Computed values

Task: estimate the DFT (r2SCAN) result for c-BP (uniaxial [001] strain of +1.6%).
Answer: hole effective mass (harmonic mean over directions) 0.264 m0, ΔE vs. the undeformed cell 3.086 meV per atom and σ (uniaxial, tension positive) 5.415 GPa

Task: estimate the PW91 result for O3-NaScO2 (R-3m, no. 166) (under biaxial strain of +1% in the (0001) plane) (remark: doubtful).
Answer: hole effective mass (harmonic mean over directions) 1.000 m0

Q: What does DFT (PBEsol) give for famatinite-type InGa3P4 (I-42m, no. 121)?
A: The hole effective mass (harmonic mean over directions) is 0.200 m0, the polycrystalline shear modulus in the Voigt-Reuss-Hill approximation is 46.48 GPa, the E_Hill is 116.7 GPa, the c11 is 122.3 GPa and the c12 is 57.92 GPa.

Task: estimate the DFT (r2SCAN) result for CsCl-type CsI (Pm-3m, no. 221).
Answer: hole effective mass (harmonic mean over directions) 1.008 m0

Task: estimate the DFT (LDA) result for beta-SrCN2 (under biaxial strain of -1.6% in the (0001) plane).
Answer: hole effective mass (harmonic mean over directions) 0.762 m0, ΔE vs. the undeformed cell 2.534 meV per atom and average in-plane stress (tensile positive) -1.588 GPa

Q: What does DFT (PBEsol) give for C2 Si1 Ti1 (P-4m2, no. 115) (remark: doubtful: the gap is so narrow that the bands may be inverted)?
A: The hole effective mass (harmonic mean over directions) is 0.740 m0.

Q: What does DFT (r2SCAN) give for Al1 B2 N2 P1 (I-4m2, no. 119) (-3.6% [100] uniaxial strain, lateral dimensions fixed)?
A: The hole effective mass (harmonic mean over directions) is 0.328 m0.

Experimentally, CdS (P63mc) has a hole mass of 0.8 m_e (density-of-states), a shear modulus of 15 GPa (hexagonal, polycrystal, 293 K), a Young's modulus of 42 GPa, a C11 of 90.7 GPa and a C12 of 52.1 GPa (hexagonal (6mm), single crystal).
Q: What does DFT (PBEsol) give for hexagonal CdS?
A: The hole effective mass (harmonic mean over directions) is 0.317 m0, the polycrystalline shear modulus in the Voigt-Reuss-Hill approximation is 17.32 GPa, the E_Hill is 47.52 GPa, the c11 is 86.05 GPa and the c12 is 52.72 GPa.

Task: estimate the DFT (LDA) result for Ca1 Cd4 P4 Sr1 (C2/m, no. 12).
Answer: hole effective mass (harmonic mean over directions) 0.163 m0

Q: What does DFT (PBEsol) give for Cd2 S1 Se1 (P-4m2, no. 115)?
A: The hole effective mass (harmonic mean over directions) is 0.206 m0.

Q: What does PBEsol+D3 give for rock-salt SrO (under biaxial strain of +0.5% in the (111) plane)?
A: The hole effective mass (harmonic mean over directions) is 0.795 m0, the ΔE vs. the undeformed cell is 0.491 meV per atom and the average in-plane stress (tensile positive) is 0.948 GPa.

Task: estimate the DFT (PBEsol) result for B1 P1 Se4 (I-4, no. 82).
Answer: hole effective mass (harmonic mean over directions) 0.371 m0, polycrystalline shear modulus in the Voigt-Reuss-Hill approximation 20.35 GPa, E_Hill 49.89 GPa, c11 58.88 GPa and c12 -0.34 GPa